{"compound": "tetragonal RaBa11Te4O24", "space_group": "I41/a", "method": "r2SCAN+rVV10", "mass per unit volume [g/cm3]": 6.66, "energy relative to competing phases [meV/atom]": 6, "crystal binding energy relative to isolated atoms [eV per atom]": 5.18}
{"compound": "monoclinic Ni17O24", "space_group": "P2/m", "method": "r2SCAN+U", "maximum on-site magnetic moment [μB]": 1.66, "μ_0M_s [T]": 0.00, "ferromagnetic stabilization energy relative to the lowest competing magnetic order [meV per magnetic atom]": -86}
{"compound": "orthorhombic iron(III) titanate", "space_group": "Cmcm", "method": "r2SCAN+U", "shear modulus [GPa]": 73, "elastic modulus (E) [GPa]": 193}
{"compound": "orthorhombic Zr2AlSi", "space_group": "Amm2", "method": "r2SCAN+rVV10", "formation energy from the elements [eV per atom]": -0.79}
{"compound": "tetragonal Ca8YBiS4F14", "space_group": "P4mm", "method": "r2SCAN+rVV10", "formation energy from the elements [eV per atom]": -3.64}
{"compound": "tetragonal LiHf2Ge2", "space_group": "P4/mbm", "method": "PBEsol", "bulk modulus B0 [GPa]": 115}
{"compound": "Mg4B6O12Te", "space_group": "I-43m", "system": "(110) surface", "method": "r2SCAN", "specific surface energy [J/m^2]": 1.09}
{"compound": "monoclinic silver monoxide", "space_group": "C2/m", "method": "r2SCAN", "mass per unit volume [g/cm3]": 7.72, "crystal binding energy relative to isolated atoms [eV per atom]": 2.99, "DOS at the Fermi level [per eV per atom]": 0.203, "experiment": "AgO (P21/c): density = 7.48 g/cm³"}
{"compound": "monoclinic KTlIn2TeSe3", "space_group": "C2", "method": "r2SCAN+rVV10", "bulk modulus B0 [GPa]": 27}
{"compound": "rhombohedral Hf2Mn3Ir", "space_group": "R-3m", "method": "r2SCAN", "mass per unit volume [g/cm3]": 12.40, "energy relative to competing phases [meV/atom]": -43, "crystal binding energy relative to isolated atoms [eV per atom]": 5.41, "DOS at the Fermi level [per eV per atom]": 0.72}
{"compound": "orthorhombic Ir2Al3", "space_group": "Immm", "system": "(110) face", "method": "r2SCAN", "electron work function [eV]": 4.84}
{"compound": "orthorhombic Bi2Co4O9", "space_group": "Pbam", "method": "r2SCAN+U", "atomic volume [A^3/atom]": 12.3}
{"compound": "orthorhombic RbAgAu4", "space_group": "Cmmm", "method": "r2SCAN", "formation energy from the elements [eV per atom]": -0.20}
{"compound": "tetragonal CaLaY2Te4", "space_group": "P4/mmm", "system": "wavelength: 555, thickness: 200", "method": "PBEsol", "lowest principal plasma energy [eV]": 4.70, "ωp,mid/ωp,max (principal values)": 1, "reflectivity at 555 nm [%]": 16, "Q_LSP (−ε′/ε″) at 555 nm": 0.00, "L* value": 47, "a* (CIE 1976 L*a*b*)": 0.00}
{"compound": "monoclinic Na2SnGeI3Br3", "space_group": "P21/m", "method": "r2SCAN+rVV10", "remark": "without LO-TO splitting", "top zone-centre optical mode [cm^-1]": 205}
{"compound": "hexagonal Na4Zn3V3O12Cl", "space_group": "P63", "method": "DD-r2SCANH with r2SCAN's spin-orbit coupling", "calculated band-gap energy [eV]": 7.57}
{"compound": "cubic ScZr3N", "space_group": "Pm-3m", "method": "G0W0 from r2SCAN", "G0W0 quasiparticle lifetime of electrons 2 eV above the Fermi level [fs]": 3.7, "mean free path for inelastic scattering of 2 eV electrons at the G0W0 level [nm]": 1.2, "mean free path for inelastic scattering of 5 eV electrons at the G0W0 level [nm]": 0.4, "hot-hole lifetime at 2 eV (G0W0) [fs]": 2.6, "G0W0 hole inelastic mean free path at 2 eV [nm]": 1.0}
{"compound": "monoclinic Cs3GaOS2", "space_group": "P21/c", "method": "r2SCAN", "optical dielectric constant calculated with r2SCAN": 3.42}
{"compound": "A15 Nb3Ga", "method": "r2SCAN", "formation energy from the elements [eV per atom]": -0.24}
{"compound": "tetragonal Ga2BiSb", "space_group": "I-42d", "method": "Meep, on r2SCAN+rVV10", "wire-grid PER at 365 nm [dB]": 60.1, "wire-grid transmittance T at λ = 365 nm [%]": 58}
{"compound": "vaterite calcium carbonate (Cc model)", "system": "(110) face", "method": "r2SCAN", "specific surface energy [J/m^2]": 0.75, "experiment": "CaCO3 (R-3c): surface energy = 0.23 J/m² (single crystal, solid-vapour)"}
{"compound": "molybdomenite (lead(II) selenite)", "method": "HSE06, on the structure from r2SCAN+rVV10, of the electrons alone, at long wavelengths", "HSE06 birefringence": 0.110, "refractive index n (HSE06)": 2.054, "experiment": "refractive index = 2.12 (mineral optics)"}
{"compound": "monoclinic Cu2Ge3O8", "space_group": "C2/m", "method": "Boltzmann equation in r2SCAN+U", "wave-like tunneling fraction of the lattice thermal conductivity at 300 K from the Boltzmann transport equation with r2SCAN+U [%]": 3.72, "mean phonon Γ/ω at 300 K (r2SCAN+U BTE) [%]": 1.82}
{"compound": "monoclinic (OF2)(CF4)", "space_group": "Cm", "method": "HSE06", "calculated Eg (direct) [eV]": 6.17}
{"compound": "rhombohedral K4CdBi2", "space_group": "R-3m", "method": "HSE06", "calculated band-gap energy [eV]": 0.86}
{"compound": "trigonal Ga6ON5", "space_group": "P3m1", "method": "PBEsol", "bulk modulus B0 [GPa]": 166}
{"compound": "CdIn3AsSe4", "space_group": "C2221", "method": "r2SCAN+rVV10", "formation energy from the elements [eV per atom]": -0.63}
{"compound": "tetragonal CsCu4S3", "space_group": "P4/mmm", "system": "(001) face", "method": "r2SCAN+rVV10", "electron work function [eV]": 1.25}
{"compound": "SrFe2O4", "space_group": "Cmc21", "system": "(110) surface", "method": "r2SCAN", "specific surface energy [J/m^2]": 1.22}
{"compound": "monoclinic KBiO2", "space_group": "C2/c", "system": "(010) face", "method": "r2SCAN+rVV10", "ionization potential (IP) [eV]": 4.01}
{"compound": "cubic Ba4ScNb3O12", "space_group": "Im-3m", "system": "(310) face", "method": "r2SCAN", "specific surface energy [J/m^2]": 1.32}
{"compound": "Ti6Ru6AsP5", "space_group": "P-62m", "system": "spin-orbit: if heavy", "method": "anisotropic Eliashberg theory in r2SCAN", "anisotropic Eliashberg Tc (r2SCAN, with any spin-orbit correction) [K]": 28.9}